Computed values

Q: What does HSE06@PBE give for ordered AlP0.25Sb0.25As0.5 (I-4)?
A: The theoretical Eg is 1.69 eV.

Q: What does HSE06@PBE give for ferroelectric orthorhombic ZrO2?
A: The theoretical Eg is 5.82 eV.
As measured, ZrO2 (phase not stated) has a band gap of 5.6 eV.

Q: What does HSE06@PBE give for a (010)-oriented slab of HfSnO4 (about 7 Å thick ({100} on the underlying tetragonal axes))?
A: The theoretical Eg is 3.92 eV.

Q: What does PBEsol give for orthorhombic ZnGeN2(100) (8.3 Å film)?
A: The theoretical Eg is 1.11 eV.
Experiment gives ZnGeN2 (Pna21) a band gap of 3.4 eV (vapor-liquid-solid grown, photoluminescence).

Q: What does PBEsol give for KCNS(010) (Pbcm) (16.4 Å film)?
A: The theoretical Eg is 4.03 eV.

Q: What does PBE give for Sr2CaMgC4O12 (Pm)?
A: The theoretical Eg is 4.47 eV.

Q: What does PBEsol give for Zn6P3I2Br (P31m)?
A: The theoretical Eg is 0.42 eV.

Q: What does HSE06@PBE give for an isolated sheet of InS (C2/m) (3 layers)?
A: The theoretical Eg is 2.55 eV.
Experimentally, bulk InS (Pnnm) has a band gap of 1.9 eV (single crystal, 300 K, optical measurements).

Task: estimate the PBE result for monoclinic Ag2CO3(001) (9.8 Å film).
Answer: theoretical Eg 1.11 eV
Experimentally, bulk Ag2CO3 (monoclinic, P21/m) has a band gap of 2.5 eV.

Q: What does HSEsol give for ordered AlP0.5Sb0.5 (P3m1)?
A: The theoretical Eg is 0.87 eV.

Q: What does HSE06@PBE give for Cd3Se2S (Cmc2_1)?
A: The theoretical Eg is 1.60 eV.

Q: What does HSE06@PBE give for HfZrO4 (I-4m2)?
A: The theoretical Eg is 6.03 eV.